Calculated properties

formula	symmetry	system	theory	remark	result	measured
Ni5InSe	P4/mmm, no. 123	-	r2SCAN	-	N(E) within ~0.4 eV of EF 0.585 states/eV per atom	-
InGaSe2	Pmma	Pb substituting for In, 1 in 8	B1WC	-	calculated occupied-unoccupied gap 0.000 eV	-
ZrNbMo	Imma, no. 74	neutral niobium-on-zirconium antisite defect (NbZr), 36-atom cell	HSE06	-	N(E) within ~0.4 eV of EF 0.876 states/eV per atom	-
TaIrCoAl	R3m, no. 160	cadmium on the aluminum site (CdAl), 1 in 8	r2SCAN	-	substitution energy E_sub 2.32 eV	-
Ta11Nb (0 1 0) surface	Cmmm, no. 65	20.9 Å film	HSE06	doubtful: it includes the strain energy of another functional's geometry	surface energy per unit area 2.62 J/m²	-
Ta3NbC (1 1 0) surface	C2/m, no. 12	12.5 Å film	r2SCAN	-	surface energy per unit area 3.26 J/m²	-
cubic CaSiO3 perovskite	Pm-3m	Hf substituting for Ca, 1 in 8	r2SCAN	-	a-axis lattice constant 3.575 Å; volume change per atom 0.336 %	-
MoCuAl2	Cmmm	neutral Mo-on-Cu antisite, 32-atom cell, from the pure elements	PBEsol	-	E_f 0.99 eV	-
MgCdI4	R-3m	Al substituting for Cd, 1 in 4	DSH	-	calculated largest spacing between adjacent energy levels near the Fermi level 2.046 eV	-
In3AlPAs3	Pm, no. 6	lead on the aluminum site (PbAl), 1 in 4	LDA	doubtful: it includes the strain energy of another functional's geometry	substitution energy E_sub 1.56 eV	-
Ag2CuSbS4	I-42m, no. 121	iodine on the sulfur site (IS), 1 in 16	r2SCAN	-	substitution energy E_sub 0.26 eV	-
211 MAX phase Ta2AlC (10-10) surface	-	5.3 Å film	HSEsol+SOC	doubtful: it includes the strain energy of another functional's geometry	surface energy per unit area 3.14 J/m²	-
Mg5Zn (10-10) surface	R32, no. 155	4.6 Å film	PET-OMAD-S (machine-learned potential)	-	surface energy per unit area 0.79 J/m²	-
CaNb2Ir2	I4/mmm, no. 139	-	HSE06	-	N(E) within ~0.4 eV of EF 0.396 states/eV per atom	-
Pd3CuIn2	P4/mmm, no. 123	-	HSE06	-	calculated energy band gap 0.00 eV	-
Ag9Cu	P4/m	(110) surface, 13.5 Å film	HISS	-	calculated energy band gap 0.00 eV	-
Co2Al5	P63/mmc, no. 194	gallium on the aluminum site (GaAl) (next to 10 Al and 3 Co), 1 in 20	PBEsol	-	substitution energy E_sub 0.21 eV	-
Ta3GeSi5 (0 0 1) surface	C2, no. 5	13.2 Å film	SevenNet-l3i5 (machine-learned potential)	-	surface energy per unit area 1.70 J/m²	-
MgY4Zn2Al	R-3m, no. 166	lanthanum on the yttrium site (LaY) (14-fold site), 1 in 16	MACE-MPA-0 (machine-learned potential)	-	substitution energy E_sub 0.17 eV	-
SrBiCuS3	Cmcm, no. 63	-	PET-OMat-S (machine-learned potential)	-	formation energy per atom -0.90 eV atom⁻¹	-
NbMo3Se7Te	P1, no. 1	tungsten on the molybdenum site (WMo) (next to 5 Se and 1 Te), 1 in 6	rVV10	-	substitution energy E_sub 0.43 eV	-
SrIn2O4	Fd-3m, no. 227	-	r2SCAN+D3(BJ)-ATM	-	cell volume per atom 15.1 Å^3/atom	SrIn2O4 (Pnma): volume = 13.10 Å³/atom (diffraction)
CsSiTe3	Cc, no. 9	bismuth on the tellurium site (BiTe) (site 2 of 6), 1 in 24	PBEsol+D3	-	total magnetic moment per cell 1 μB; highest spin moment of any atom 0.578 μB	-
MgTe	F-43m	As substituting for Te, 1 in 16	r2SCAN+D4	-	substitution energy E_sub 2.34 eV	-
Ga4PAs2Sb	I-4, no. 82	-	PET-OMat-S (machine-learned potential)	-	cell volume per atom 24.5 Å^3/atom	-
A15 Mo3Ge	-	magnesium on the germanium site (MgGe), 1 in 8	HSE06	-	N(E) within ~0.4 eV of EF 0.400 states/eV per atom	-
hexagonal SrNiO3	-	-	HSE06	-	formation energy per atom -1.73 eV atom⁻¹	-
LaRh3B	Pm-3m	Al substituting for B, 25% Al	PBEsol	-	N(E) within ~0.4 eV of EF 0.643 states/eV per atom	-
Zr4RuN2	Cmcm	Hf substituting for Zr (next to 2 N and 2 Ru), 1 in 16	optB86b-vdW	doubtful: it includes the strain energy of another functional's geometry	substitution energy E_sub -0.05 eV	-
Fe3Al	Fm-3m	Ca substituting for Fe (next to 4 Al and 4 Fe), 1 in 24	SevenNet-0 (machine-learned potential)	-	substitution energy E_sub 2.78 eV	-
SiO2	-	(10-11) surface slab, about 14 Å thick	HSE06	-	calculated lowest direct band-gap energy E_dir 3.930 eV	-
In2Al3P4Sb (0 1 0) surface	Cm, no. 8	6.1 Å film	r2SCAN	-	E_vac − E_VBM 5.59 eV	-